Computed values

| compound | space group | case | theory | calculated minimum direct energy gap [eV] | measured |
|---|---|---|---|---|---|
| CdBiO2Cl | - | ultrathin sheet | HSE06@PBE | 4.418 | - |
| Ca4AsNbS8 | No. 12 | using the Ca4SbNbS8 cell parameters | revPBE | 0.420 | - |
| ordered GaTe0.5Se0.25S0.25 | No. 156 | - | HSE06@PBE | 0.631 | - |
| W3MoS8 | Imm2 | - | GFN1-xTB (tight binding) | 1.602 | Mo0.25W0.75S2 (alloy, P63/mmc): optical gap 1.9 eV (1 layer, reflectance contrast at room temperature) |